First-principles data

delafossite AgGaO2 (R-3m) / HSEsol / incompressibility: 171 GPa [measured: bulk modulus = 169 GPa (3-layer polytype, powder, synchrotron XRD to 9.7 GPa)]
Sr2(VO)3(SeO3)5 (Pnma) / revPBE+D3 / cell parameter a: 16.663 Å / b lattice parameter: 10.717 Å / unit-cell edge length c: 9.087 Å [measured: a = 16.921, b = 10.644, c = 9.059 Å (293 K, diffraction, on the paper's own axes)]